Computed values

formula	symmetry	case	functional	remark	result	measured
orthorhombic NaTiCl4	Cmcm	-	r2SCAN+rVV10	-	formation enthalpy -1.96 eV per atom	-
tetragonal Ba2Cu5P7	P-4m2	-	r2SCAN	-	density 5.06 g/cm3; energy relative to competing phases 56 meV per atom; cohesive energy of the solid 3.88 eV per atom; density of states at the Fermi energy 0.37 per eV per atom	-
rhombohedral La3Mg4Cd4	R-3m	-	r2SCAN	-	modulus of rigidity (G) 19.5 GPa; elastic modulus 51.1 GPa	-
monoclinic MgMnGa	P2_1/m	-	r2SCAN	-	magnetic moment per atom 0.00 μ_B/atom	-
tetragonal NaAcS2	I4_1/amd	-	HSE06	-	calculated smallest direct gap 3.67 eV	-
rhombohedral HoAlS3	R32	-	r2SCAN+rVV10	4f moments left out	magnetic moment per atom 0.00 μ_B/atom	-
tetragonal Cr2Pt4Ge	I4/mmm	-	PBE	-	magnetic moment per atom 0.00 μ_B/atom	-
cubic LiF	Pm-3n	no spin	PBE	-	formation enthalpy -2.93 eV per atom	LiF (Fm-3m): formation enthalpy -616.9 kJ/mol (298 K, NIST-JANAF thermochemical tables)
L21 Co2VSn	-	-	PBEsol	-	density 9.13 g/cm3; density of states at the Fermi energy 1.19 per eV per atom	-
orthorhombic ThMnAl	Amm2	-	r2SCAN	-	atomic volume 21.0 Å^3/atom	-
LaF3	P63/mmc	-	HSE06	-	atomic volume 13.8 Å^3/atom	volume 13.70 Å³/atom (diffraction)
Cs3Ag4C16Cl7	Pm	-	r2SCAN+rVV10	-	formation enthalpy -0.60 eV per atom	-
monoclinic RbFe2Cl2F5	P2_1/m	-	r2SCAN+rVV10	-	atomic volume 19.2 Å^3/atom	-
triclinic Li3B2O4F	P-1	-	r2SCAN	-	magnetic moment per atom 0.00 μ_B/atom	-
hexagonal CsMgBr3	P6_3/mmc	-	HSE06	-	atomic volume 34.5 Å^3/atom	-
MgHf2Ge2	P4/mbm	no spin	r2SCAN	-	atomic volume 18.6 Å^3/atom	-